First-principles data

Li4HfTiO6 [C2/c] was studied in r2SCAN, where its volume equals 9.5 Å³/atom.
cation-ordered orthorhombic ZnTiN2 was studied in r2SCAN, where its volume equals 12.0 Å³/atom.
L21 Ni2TaGa was studied in r2SCAN, where its volume equals 13.0 Å³/atom. When it is measured, the volume is 13.05 Å³/atom (diffraction).
Within r²SCAN+rVV10, Si7Se4S10 [Ibam] is found to have a volume of 25.3 Å³/atom.
Within r2SCAN, Mg12Zn7Al2 [Cmmm] is found to have a volume of 18.5 Å³/atom.
Within HSE06, Zn2P2O7 [C2/c] is found to have a volume of 11.4 Å³/atom. Measurements on it find a volume of 10.96 Å³/atom (diffraction).
Within HSE06, Ca3CdO4 [Pm-3m] is found to have a volume of 13.6 Å³/atom.
Sc2Ni7 [R-3m] was studied in r2SCAN, where its volume equals 12.8 Å³/atom.
Within r2SCAN, Os2TiSi [Fm-3m] is found to have a volume of 13.5 Å³/atom.
KTa4Re2Sb4 [P4/mmm] was studied in r²SCAN+rVV10, where its volume equals 23.8 Å³/atom.
Within r2SCAN, MoSeS [P-6m2] is found to have a volume of 20.4 Å³/atom.
Ag2GeS2 [C2/m] was studied in HSE06, where its volume equals 23.4 Å³/atom.
Within r2SCAN, RbNaCu2O4 [Pnma] is found to have a volume of 16.2 Å³/atom.
Pb2ThO4 [R-3m] was studied in r²SCAN+U, where its volume equals 19.2 Å³/atom.
Sc2O2S [P6_3/mmc] was studied in HSE06, where its volume equals 13.4 Å³/atom. Experiment gives Sc2O2S (P63/mmc) a volume of 13.43 Å³/atom (diffraction).
Within r²SCANh, Au2In22ZrGe8S44 [P-1] (nonmagnetic calculation) is found to have a volume of 23.5 Å³/atom.
Within r2SCAN, VCoNi2 [Cmcm] is found to have a volume of 10.9 Å³/atom.
FeRuIrGe [P2_1/m] was studied in r2SCAN, where its volume equals 13.5 Å³/atom.
Within r2SCAN, MgSc2Se4 [P2_1/c] is found to have a volume of 23.3 Å³/atom.
Y2FeSbO7 [Imma] was studied in r²SCAN+U, where its volume equals 12.2 Å³/atom.
CsRb2VSe3S [Pnma] was studied in r²SCAN+rVV10, where its volume equals 33.2 Å³/atom.
RbTaN2 [Pna21] was studied in r2SCAN, where its volume equals 19.8 Å³/atom.
CoSc2SbI2 [R3m] (nonmagnetic calculation) was studied in r²SCAN+rVV10, where its volume equals 26.9 Å³/atom.
Within r2SCAN, AlNbO3 [P-6m2] is found to have a volume of 10.2 Å³/atom.